Computed values

ClCs2F3KRb (Pm) / r2SCAN meta-GGA / V/N 27.6 Å³/atom
CdHg2Zn2Te5 (Imm2) / Stillinger-Weber (force field) / Hill shear modulus 17.61 GPa / E_Hill 46.91 GPa / VRH Poisson's ratio 0.332 / longitudinal wave speed cL in a polycrystal 3.219 km/s / transverse elastic wave velocity in the polycrystal 1.614 km/s / Debye temperature from elastic constants 170.7 K
magnesium germanium diarsenide (Pna2_1) / DFT-LDA / formation energy -0.24 eV/atom
AsO6Ra2Y (Fm-3m) / BEEF-vdW (remark: doubtful) / effective mass of electrons 0.42 m_e
ordered Sr0.5Ca0.5Ag (Amm2) / DFT (PBEsol) / formation energy -0.29 eV/atom
In4Sr (I4/mmm) / PET-MAD-S 1.6 (machine-learned potential) (remark: without LO-TO splitting) / highest Γ-point phonon frequency 177 cm⁻¹
Ge3SSeTe (Cm) / DFT (PBEsol) (remark: without LO-TO splitting) / highest Γ-point phonon frequency 230 cm⁻¹
cobalt monosilicide (C2/m) / AM05 / DOS near EF (about ±0.2 eV) 0.408 states/eV per atom / average Fermi velocity 2.267 10⁵ m/s
alpha-tungsten diphosphide / DFT (PBEsol) / DOS near EF (about ±0.2 eV) 0.273 states/eV per atom / Hill shear modulus 124.9 GPa / E_Hill 312.0 GPa / VRH Poisson's ratio 0.249 / longitudinal wave speed cL in a polycrystal 6.298 km/s / transverse elastic wave velocity in the polycrystal 3.641 km/s
CdNi (Pnma) / rev-vdW-DF2 (remark: doubtful: it includes the strain energy of another functional's geometry) / formation energy 0.08 eV/atom
Ge2Sc2Se7 (C2/m) / r2SCAN meta-GGA / calculated density 4.372 g cm⁻³ / ⟨dNN⟩ 2.417 angstrom / lattice parameter along the a axis 8.939 angstrom / cell length b 11.05 angstrom / c-axis lattice parameter 6.211 angstrom / β (conventional cell) 102.7 degrees
B11 AuTi (P4/nmm), +3.38% [110]/[001] shear strain / HSE06 hybrid DFT / DOS near EF (about ±0.2 eV) 0.378 states/eV per atom / average Fermi velocity 5.625 10⁵ m/s / strain energy per atom 5.897 meV per atom / stress in shear 3.444 GPa
RuTi (Cmmm) / DFT (PBEsol) / V/N 14.3 Å³/atom; vs experiment: RuTi (Pm-3m): volume = 14.42 Å³/atom (diffraction)
Mn2FeMoO6 (R3) / r2SCAN-L (remark: doubtful) / net spin moment 0.99 μ_B/atom
GeSc3Te2 (Immm) / HSE06 hybrid DFT / V/N 23.8 Å³/atom
TaAlCu4 (F-43m) / HSE06 hybrid DFT / V/N 13.4 Å³/atom
CaMgTe2 (P4/mmm) / DFT (PBEsol) / maximum zone-centre phonon frequency ω_max of the modelled cell 203.8 cm⁻¹ / CaTe–MgTe mixing energy (Fm-3m endmembers as reference) 46.58 meV per atom
CaCuLaPd (F-43m) / r2SCAN meta-GGA / formation energy -0.43 eV/atom
Br6LaRbSn (P312), biaxially strained by +2% in the (11-20) plane, cell otherwise fixed / r2SCAN meta-GGA / lowest optical phonon frequency at Γ (imaginary shown as negative) 16.01 cm⁻¹ / relative permittivity εr (electronic contribution, averaged over directions) 3.098 / n∞ (orientational average) 1.760
inverse spinel dimagnesium titanate (Imma) / DFT (PBEsol) / V/N 10.7 Å³/atom
N2VW2Zr (Amm2) / PBEsol+DMFT / largest local d moment surviving at long times in the paramagnet 0.195 Bohr magnetons / largest equal-time local magnetic moment of any d shell 1.799 Bohr magnetons / quasiparticle mass enhancement factor m*/mb 1.113
Bi2Sb2S2TeSe3 (Cm) / r2SCAN+D3(BJ) / formation energy -0.34 eV/atom
rhombohedral lanthanum iron oxide (R-3c), biaxially strained by +2.4% in the (0001) plane, cell otherwise fixed / DFT (PBEsol) / DOS near EF (about ±0.2 eV) 0.558 states/eV per atom / degree of spin polarisation around EF -60.79 % / maximum spin magnetic moment on a single atom 2.752 Bohr magnetons; vs experiment: unstrained LaFeO3 (orthorhombic perovskite, Pnma): ordered moment = 4.6 μB (for Fe)
CuIn2Ti2Zr (I4/mmm) / r2SCAN meta-GGA / lowest optical phonon frequency at Γ (imaginary shown as negative) 57.38 cm⁻¹